With WC, we obtain for a sheet of SnGeO2 (remark: doubtful) a directionally averaged hole effective mass (harmonic mean) of 3.947 mₑ. Calculations on 3C-SiC (F-43m) (-1% uniaxial strain along [001]) with r²SCAN yield a V/N of 10.3 A^3/atom. As measured, unstrained SiC (F-43m) has a volume of 10.35 Å³/atom (diffraction).